DFT results

1. AgInSn (Amm2), (010) slab, 6.9 Å film: DFT (PBE) (remark: doubtful: it includes the strain energy of another functional's geometry) surface energy per unit area 0.48 J/m2
2. FeB-type HfSi, (100) slab, 13.7 Å film: DFT (r2SCAN) (remark: doubtful: it includes the strain energy of another functional's geometry) surface energy per unit area 2.64 J/m2
3. P2Te3 (Pnma), (010) slab, 3.8 Å film: DFT (PBE) surface energy per unit area 0.03 J/m2
4. O4SiZn2 (Pbam), (010) slab, 4.7 Å film: DFT-LDA calculated bandgap energy 1.96 eV [experiment: bulk O4SiZn2 (willemite, R-3): band gap 5.4 eV]
5. CoAl (P-6m2), (11-20) surface, 6.8 Å film: DFT-LDA magnetic moment per atom 0.29 μ_B/atom
6. gupeiite (Fe3Si), (110) slab, 4.0 Å film: DFT (r2SCAN) calculated bandgap energy 0.00 eV [experiment: bulk Fe3Si (Fm-3m): band gap 0 eV (metallic, no gap)]
7. Ge2SeSnTe2 (P3m1), (11-20) slab, 4.2 Å film: DFT (PBE) (remark: doubtful: it includes the strain energy of another functional's geometry) surface energy per unit area 0.13 J/m2
8. ordered RuGe0.5Si0.5 (P2_1), (001) slab, 9.5 Å film: optB86b-vdW electron work function 4.73 eV
9. ordered GaSe0.5S0.5 (P3m1), 2D sheet, 1 layer: PBE+D3(BJ) (remark: doubtful) EA 3.97 eV
10. CGe3Si3Sn (Cm): DFT (PBE) a-axis length 12.74 Å, unit-cell parameter b 3.789 Å, cell parameter along the c axis 6.787 Å, volumetric mass density 4.456 g/cc, average nearest-neighbor distance 2.219 Å, angle β between the conventional lattice vectors a and c 100.0 °
11. ordered SbCl1.5I1.5 (P31m), 2D sheet, 2 layers: PBE+D3(BJ) (remark: doubtful) EA 5.17 eV
12. rhombohedral MoS2, 2D sheet, 2 layers: r²SCAN+D3(BJ) (remark: doubtful) EA 4.34 eV [experiment: MoS2 (P63/mmc): electron affinity 4 eV]
13. GeMgN4Pb2 (I-4): DFT (PBEsol) electronic density of states near the Fermi level (within about 0.4 eV) 0.218 states/eV per atom
14. ordered In0.5Al0.5As (R3m), point defect Va_Al^{×} (site 1 of 2), 32-atom cell, from the pure elements: SevenNet-l3i5 (machine-learned potential) ΔE_f 2.19 eV
15. ordered HgS0.5Se0.5 (P3m1), (11-20) slab, 8.5 Å film: HSEsol EA 4.57 eV
16. AlInN5Sc2Y (Imm2): PET-OMat-S (machine-learned potential) mean atomic volume 11.9 Å3/atom
17. ordered Ba0.2Sr0.8O (Immm), point defect Va_O^{×} (site 3 of 3), 30-atom cell, from the pure elements: PBEsol+D3(BJ) (remark: doubtful: it includes the strain energy of another functional's geometry) ΔE_f 7.08 eV
18. AsBrTa (R3m): PBE+D3(BJ) ΔH_f -0.40 eV per atom
19. AlIn2N5Sc2 (Imm2), (010) slab, 9.2 Å film: DFT-LDA calculated bandgap energy 0.96 eV
20. SnSiGe2 (P3m1), neutral Ge vacancy (next to 3 Ge and 1 Sn), 36-atom cell, from the pure elements: DFT-LDA (remark: doubtful: it includes the strain energy of another functional's geometry) ΔE_f 2.64 eV
21. GeBi2Te4 (R3m), sheet, 1 layer: rev-vdW-DF2 (remark: doubtful) ionization energy 4.81 eV
22. NTi, (001) slab, 10.5 Å film: DFT (PBEsol) electron work function 2.95 eV [experiment: NTi (Fm-3m): work function 3.75 eV]
23. wurtzite InSb, (11-20) slab, 7.0 Å film: PW91 calculated E_g^dir 1.150 eV [experiment: bulk InSb (F-43m): band gap 0.16 eV]
24. ordered Sn0.5Ge0.5O2 (Cmmm): DFT (PBEsol) (remark: doubtful: it includes the strain energy of another functional's geometry) ΔH_f -1.73 eV per atom